Computed values

Y2HfTi3Ir4 (space group C222), +0.8% uniaxial strain along [100]
functional: PET-OMAD-S (machine-learned potential)
E(ε) − E(0): 0.490 meV atom⁻¹
uniaxial stress (+ tensile, − compressive): 1.057 GPa

ordered Sn0.5Ge0.25Si0.25 (space group #115)
functional: GFN1-xTB (tight binding)
arithmetic mean of the Voigt and Reuss shear moduli: 15.83 GPa
Hill-averaged Young's modulus: 43.96 GPa
elastic stiffness coefficient c11: 82.78 GPa
elastic stiffness coefficient c12: 60.32 GPa
elastic stiffness coefficient c13: 55.31 GPa
elastic stiffness coefficient c33: 84.05 GPa

ordered Sc1.5In0.5YN3 (space group #156)
functional: BLYP
direction-averaged hole mass mh (harmonic mean): 0.578 m₀

AcCsSe2 (space group #194)
functional: HSE06 hybrid DFT
calculated VBM–CBM gap: 3.3 eV

ordered Ga0.625Al0.375Sb0.25As0.75 (space group #38)
functional: M06-SX
calculated VBM–CBM gap: 1.3 eV

Al3BN4 (space group #215), +1% biaxial strain in the (110) plane
functional: r2SCAN meta-GGA
atomic volume: 9 Å^3/atom

CInMoTi (space group #186)
functional: PET-OMat-S (machine-learned potential)
remark: without LO-TO splitting
maximum zone-center phonon frequency (no LO-TO splitting): 643 cm-1

HgNaSbTe4 (space group #82)
functional: DFT (PBEsol)
direction-averaged hole mass mh (harmonic mean): 0.898 m₀
elastic stiffness coefficient c11: 15.59 GPa
elastic stiffness coefficient c12: 6.05 GPa
elastic stiffness coefficient c13: 6.95 GPa
elastic stiffness coefficient c33: 9.56 GPa

ordered Ge0.125Si0.875 (space group #8), -2.4% biaxial strain in the (001) plane
functional: PET-OMAD-S (machine-learned potential)
remark: without LO-TO splitting
maximum zone-center phonon frequency (no LO-TO splitting): 517 cm-1

Br3In2Na (space group #71)
functional: PET-MAD-S 1.6 (machine-learned potential)
atomic volume: 33 Å^3/atom

monoclinic HfO2 (space group #14), at 6 GPa
functional: PET-OMAD-S (machine-learned potential)
bulk modulus B: 201 GPa
measured: HfO2 (P21/c): bulk modulus 195 GPa (X-ray diffraction under pressure)

ordered CdSn0.5Si0.5As2 (space group #121)
functional: DFT-LDA
atomic volume: 25 Å^3/atom

ZnNiGaAl (space group P4mm)
functional: DFT-LDA
average DOS within approximately ±0.2 eV of the Fermi level: 0.300 states/eV per atom
average Fermi velocity: 7.535 10⁵ m/s

BiNbO6Sr2 (space group #148)
functional: DFT (PBEsol)
Debye characteristic temperature from elastic data: 328.1 K

BeO2 (space group Pa-3), +2% biaxial strain in the (001) plane, other dimensions held
functional: r2SCAN meta-GGA
remark: without LO-TO splitting
maximum zone-center phonon frequency (no LO-TO splitting): 939 cm-1

B2C2Mg (space group #58)
functional: HSE06 hybrid DFT
calculated minimum direct energy gap: 2.634 eV

OSeSi (space group #24)
functional: r2SCAN meta-GGA
E_form: -1.6 eV atom⁻¹

ordered In0.5Ga0.5BN2 (space group #160)
functional: DFT (PBEsol)
lowest zone-center optical phonon frequency (negative if imaginary): 67.23 cm-1

Cu2HfY3 (space group #123)
functional: r2SCAN meta-GGA
atomic volume: 23 Å^3/atom

chalcopyrite As2GeZn (space group #122)
functional: PET-OMAD-S (machine-learned potential)
E_form: -0.1 eV atom⁻¹
measured: formation enthalpy -73.2 kJ/mol

AlBa2NbO6 (space group #225), +2% uniaxial strain along [111]
functional: r2SCAN meta-GGA
remark: without LO-TO splitting
maximum zone-center phonon frequency (no LO-TO splitting): 748 cm-1

CdSiPAs (space group I212121)
functional: DFT (PBEsol)
atomic volume: 22 Å^3/atom

Hg5S3Te2 (space group Imm2)
functional: r2SCAN meta-GGA
E_form: -0.2 eV atom⁻¹

AsGa3P2 (space group #36)
functional: PET-OMat-S (machine-learned potential)
mean κ_lat (T = 300 K): 32.34 W/mK
κl,avg (300 K, no isotope scattering): 33.20 W/mK

CsZnSb (space group P-6m2)
functional: PET-OMat-S+D3(BJ) (machine-learned potential)
remark: without LO-TO splitting
maximum zone-center phonon frequency (no LO-TO splitting): 195 cm-1

Tl3AsO4 (space group P63)
functional: HSE06 hybrid DFT
E_form: -1.1 eV atom⁻¹

ZrWMo2Si8 (space group P4/mmm)
functional: r2SCAN meta-GGA
ρ(300 K): 24 uOhm cm

ordered Cd0.2Hg0.2Zn0.6S (space group #44)
functional: Stillinger-Weber (force field)
atomic volume: 22 Å^3/atom

As4IKO6 (space group #191)
functional: DFT (PBEsol)
arithmetic mean of the Voigt and Reuss shear moduli: 16.51 GPa
Hill-averaged Young's modulus: 43.21 GPa
elastic stiffness coefficient c11: 144.2 GPa
elastic stiffness coefficient c12: 52.53 GPa
elastic stiffness coefficient c13: 8.50 GPa

ordered Hg0.25Cd0.75Te (space group #38)
functional: HSE06 hybrid DFT
calculated VBM–CBM gap: 1.0 eV
measured: Hg0.25Cd0.75Te (alloy, F-43m): optical gap 1.03 eV (film, electrodeposited, annealed at 300 C, optical absorption)

Hg3La2Sr (space group #123)
functional: r²SCAN+SOC
atomic volume: 30 Å^3/atom

In3Se2S2 (space group C2/m)
functional: HSEsol
atomic volume: 23 Å^3/atom